First-principles data

* Tl3PbI5 (space group P2_12_12_1): r2SCAN+rVV10 mean Bader basin volume V_Bader of Tl 31.5 Å3, mean Bader basin volume V_Bader of Pb 27.1 Å3, mean Bader basin volume V_Bader of I 44.8 Å3
* K2Cd2Ge2O7 (space group P-31m): r²SCAN formation energy from the elements -1.75 eV per atom
* Nb3ZnC2 (space group P63/mmc): r²SCAN interband ε2 at 0.5 eV 29, interband ε2 at 0.75 eV 39, interband ε2 at 1 eV 38, interband ε2 at 1.25 eV 36, interband ε2 at 1.5 eV 38, interband ε2 at 2 eV 28
* YPt2Sn (space group Cmcm): r²SCAN Y 4d orbital occupancy per atom 2.0, yttrium 4d band centre (filled states only, Fermi level at zero) -2.93 eV, Pt 5d orbital occupancy per atom 9.0, platinum 5d band centre (filled states only, Fermi level at zero) -3.35 eV, Sn 5s orbital occupancy per atom 1.4, tin 5s band centre (filled states only, Fermi level at zero) -7.96 eV
* Fr2Be3S4 (space group Ibam): HSE calculated Eg^dir 3.99 eV, calculated band-gap energy (incl. SOC) 3.82 eV, calculated smallest same-k valence-to-conduction gap with SOC 3.99 eV
* Rb4Hg2O (space group C2/m): r²SCAN Bader partial charge averaged over Rb sites 0.69 e, Bader partial charge averaged over Hg sites -0.64 e, Bader partial charge averaged over O sites -1.50 e
* Pd3CuAg2 (space group P-3m1): r²SCAN Pd 4d projected DOS at the Fermi level (states/eV per Pd atom) 0.66, Cu 3d projected DOS at the Fermi level (states/eV per Cu atom) 0.13, Ag 4d projected DOS at the Fermi level (states/eV per Ag atom) 0.033
* Y2Co3 (space group Immm): r²SCAN (remark: metallic, and in good metals electrons carry most of the heat) Pugh's ductility index (B/G) 2.56, vl 4.67 km/s, shear sound velocity 2.37 km/s, average sound speed v_avg 2.65 km/s, Debye temperature (ΘD) 302 K, minimum lattice contribution to the thermal conductivity 0.76 W m-1 K-1
* Sr2Pd4InGa3 (space group P-4m2): r²SCAN interband ε2 at 0.5 eV 92, interband ε2 at 0.75 eV 56, interband ε2 at 1 eV 34, interband ε2 at 1.25 eV 24, interband ε2 at 1.5 eV 20, interband ε2 at 2 eV 8.8
* Cs2PoF6 (space group P-3m1): r²SCAN electron effective mass in the ab plane 1.9 m0, effective electron mass in the c direction 5.2 m0
* LaRu2Al2B (space group P4/mmm): r²SCAN volume 16.8 Å³ per atom [lab value: volume = 16.73 Å³/atom (295 K, diffraction)]
* Au3In (space group I4/mmm): r²SCAN Fermi-level density of states g(EF) in the presence of SOC 0.30 per eV per atom